Computed values

Compound & Symmetry & Case & expt. & Method & Result \\
\hline
ZnCdSn$_2$O$_6$ & #8 & - & - & DFT-PBE & cell length a 11.67 angstrom; lattice constant b 3.276 angstrom; cell parameter along the c axis 7.834 angstrom; calculated density 5.993 g cm⁻³; mean nearest-neighbor separation 2.053 angstrom; interaxial angle β in the conventional cell 109.0 deg \\
MoVP$_2$I$_2$ & #187 & under an applied pressure of 1 GPa & - & rev-vdW-DF2 & cell length a 3.628 angstrom; cell parameter along the c axis 12.17 angstrom; calculated density 5.538 g cm⁻³; mean nearest-neighbor separation 2.544 angstrom; minimum first-shell coordination distance d$_{min}$ of P 2.243 angstrom; largest P–ligand distance in the first coordination shell 2.376 angstrom \\
21R-SiC & - & ε_[1$\bar{1}$00] = +1.5%, uniaxial & unstrained SiC (21R, R3m): a = 3.073, c = 52.78 Å; unstrained SiC (trigonal): density = 3217 kg/m³ (293 K) & DFT-PBEsol & cell length a 3.113 angstrom; cell parameter along the c axis 52.83 angstrom; calculated density 3.183 g cm⁻³; mean nearest-neighbor separation 1.891 angstrom; minimum first-shell coordination distance d$_{min}$ of C 1.890 angstrom; largest C–ligand distance in the first coordination shell 1.904 angstrom \\
Na$_3$MnO$_3$ & #14 & - & - & PBE+U & cell length a 6.072 angstrom; lattice constant b 10.95 angstrom; cell parameter along the c axis 6.020 angstrom; interaxial angle β in the conventional cell 92.60 deg \\
SnZrNb$_2$S$_8$ & #156 & biaxial ε$_∥$ = -1.6%, (0001) plane & - & PBE+D3(BJ) & cell length a 3.438 angstrom; cell parameter along the c axis 23.11 angstrom; calculated density 4.577 g cm⁻³; mean nearest-neighbor separation 2.505 angstrom; minimum first-shell coordination distance d$_{min}$ of Zr 2.519 angstrom; largest Zr–ligand distance in the first coordination shell 2.521 angstrom \\
marcasite-type RuAs$_2$ & - & - & a = 5.41, b = 6.17 Å (on the paper's own axes), density = 8.364 g/cm³ (loellingite, 298 K) & DFT-PBE & cell length a 5.485 angstrom; lattice constant b 6.241 angstrom; cell parameter along the c axis 3.010 angstrom; calculated density 8.086 g cm⁻³; mean nearest-neighbor separation 2.465 angstrom; minimum first-shell coordination distance d$_{min}$ of Ru 2.465 angstrom \\
ZrTiO4 & P-4m2 & at 10 GPa & ZrTiO4 (orthorhombic, Pbcn) at ambient pressure: density = 5.15 g/cm³ (theoretical density from unit cell) & DFT-PBEsol & cell length a 3.441 angstrom; cell parameter along the c axis 5.020 angstrom; calculated density 5.673 g cm⁻³; mean nearest-neighbor separation 1.979 angstrom; minimum first-shell coordination distance d$_{min}$ of O 1.949 angstrom; largest O–ligand distance in the first coordination shell 2.008 angstrom \\
Sr$_2$ZrRuO$_6$ & #87 & biaxial ε$_∥$ = +1.2%, (001) plane & - & DFT-r2SCAN & cell length a 5.735 angstrom; cell parameter along the c axis 8.065 angstrom; calculated density 5.803 g cm⁻³; mean nearest-neighbor separation 2.133 angstrom; minimum first-shell coordination distance d$_{min}$ of O 1.974 angstrom; largest O–ligand distance in the first coordination shell 2.092 angstrom \\
Sc$_3$GaO$_6$ & #146 & ε_[1$\bar{1}$00] = +1.2%, uniaxial & - & DFT (LDA) & cell length a 5.240 angstrom; cell parameter along the c axis 13.80 angstrom; calculated density 4.604 g cm⁻³; mean nearest-neighbor separation 1.994 angstrom; minimum first-shell coordination distance d$_{min}$ of Sc 2.017 angstrom; largest Sc–ligand distance in the first coordination shell 2.184 angstrom \\
WMo3Te8 & Pmm2 & +1% uniaxial strain along [001] & - & rev-vdW-DF2 & cell length a 3.527 angstrom; lattice constant b 14.04 angstrom; cell parameter along the c axis 6.185 angstrom; calculated density 8.090 g cm⁻³; mean nearest-neighbor separation 2.733 angstrom; minimum first-shell coordination distance d$_{min}$ of Te 2.731 angstrom \\
GeHf$_5$N$_8$ & #82 & biaxial ε$_∥$ = +1%, (001) plane & - & DFT-PBE & cell length a 7.565 angstrom; cell parameter along the c axis 6.624 angstrom; calculated density 9.437 g cm⁻³; mean nearest-neighbor separation 1.984 angstrom; minimum first-shell coordination distance d$_{min}$ of N 1.915 angstrom; largest N–ligand distance in the first coordination shell 2.260 angstrom \\
MgZn$_3$S$_3$Te & #156 & ε_[11$\bar{2}$0] = +1.5%, uniaxial & - & DFT-PBEsol & cell length a 3.967 angstrom; cell parameter along the c axis 12.93 angstrom; calculated density 4.145 g cm⁻³; mean nearest-neighbor separation 2.376 angstrom; minimum first-shell coordination distance d$_{min}$ of Zn 2.305 angstrom; largest Zn–ligand distance in the first coordination shell 2.624 angstrom \\
GeSiCSn & P3m1 & -0.8% uniaxial strain along [11-20] & - & DFT-PBE & cell length a 3.749 angstrom; cell parameter along the c axis 6.248 angstrom; calculated density 5.080 g cm⁻³; mean nearest-neighbor separation 2.117 angstrom; minimum first-shell coordination distance d$_{min}$ of C 1.919 angstrom; largest C–ligand distance in the first coordination shell 1.919 angstrom \\
GeSiN$_2$ & #160 & biaxial ε$_∥$ = -2%, (0001) plane & - & PBE+D3(BJ) & cell length a 2.886 angstrom; cell parameter along the c axis 21.01 angstrom; calculated density 4.231 g cm⁻³; mean nearest-neighbor separation 1.806 angstrom; minimum first-shell coordination distance d$_{min}$ of Ge 1.990 angstrom; largest Ge–ligand distance in the first coordination shell 1.990 angstrom \\
BaLu2MnF10 & I4/mmm & - & - & PBE+U & cell length a 8.027 angstrom; cell parameter along the c axis 11.46 angstrom \\
Ag$_3$Cu$_3$Sn$_2$ & #25 & - & - & DFT-PBEsol & cell length a 4.477 angstrom; lattice constant b 5.796 angstrom; cell parameter along the c axis 4.976 angstrom; calculated density 9.667 g cm⁻³; mean nearest-neighbor separation 2.750 angstrom; minimum first-shell coordination distance d$_{min}$ of Ag 2.753 angstrom \\
Ta6CAsN4 & Pm & - & - & DFT-PBE & cell length a 5.448 angstrom; lattice constant b 6.011 angstrom; cell parameter along the c axis 5.465 angstrom; calculated density 13.10 g cm⁻³; mean nearest-neighbor separation 2.125 angstrom; interaxial angle β in the conventional cell 119.5 deg \\
GeSi$_2$ & #164 & - & - & DFT-PBEsol & cell length a 3.901 angstrom; cell parameter along the c axis 9.561 angstrom; calculated density 3.396 g cm⁻³; mean nearest-neighbor separation 2.380 angstrom \\
MgSiAs$_2$O$_8$ & #38 & - & - & DFT-r2SCAN & cell length a 5.797 angstrom; lattice constant b 6.396 angstrom; cell parameter along the c axis 7.231 angstrom; calculated density 4.090 g cm⁻³; mean nearest-neighbor separation 1.715 angstrom; minimum first-shell coordination distance d$_{min}$ of Si 1.793 angstrom \\
TaPt3S2Se6 & Pm & -1% biaxial strain in the (010) plane & - & PBE+D3(BJ) & cell length a 8.147 angstrom; lattice constant b 3.630 angstrom; cell parameter along the c axis 8.178 angstrom; calculated density 9.040 g cm⁻³; mean nearest-neighbor separation 2.457 angstrom; minimum first-shell coordination distance d$_{min}$ of Se 2.474 angstrom \\
TiNbN2 & P-6m2 & - & - & DFT-PBEsol & cell length a 2.936 angstrom; cell parameter along the c axis 5.296 angstrom; calculated density 7.088 g cm⁻³; mean nearest-neighbor separation 2.143 angstrom; minimum first-shell coordination distance d$_{min}$ of Nb 2.166 angstrom; largest Nb–ligand distance in the first coordination shell 2.166 angstrom \\
TaTiV$_2$O$_8$ & #8 & - & - & DFT-PBEsol & cell length a 12.33 angstrom; lattice constant b 3.788 angstrom; cell parameter along the c axis 6.451 angstrom; calculated density 5.300 g cm⁻³; mean nearest-neighbor separation 1.864 angstrom; interaxial angle β in the conventional cell 107.4 deg \\
Cu2GaAlO4 & P-3m1 & -1% biaxial strain in the (0001) plane & - & DFT-PBEsol & cell length a 2.882 angstrom; cell parameter along the c axis 11.41 angstrom; calculated density 5.820 g cm⁻³; mean nearest-neighbor separation 1.874 angstrom; minimum first-shell coordination distance d$_{min}$ of Cu 1.849 angstrom; largest Cu–ligand distance in the first coordination shell 1.854 angstrom \\
TaNb3As2P2 & Pmm2 & - & - & DFT-PBEsol & cell length a 3.372 angstrom; lattice constant b 3.377 angstrom; cell parameter along the c axis 11.47 angstrom; calculated density 8.536 g cm⁻³; mean nearest-neighbor separation 2.547 angstrom \\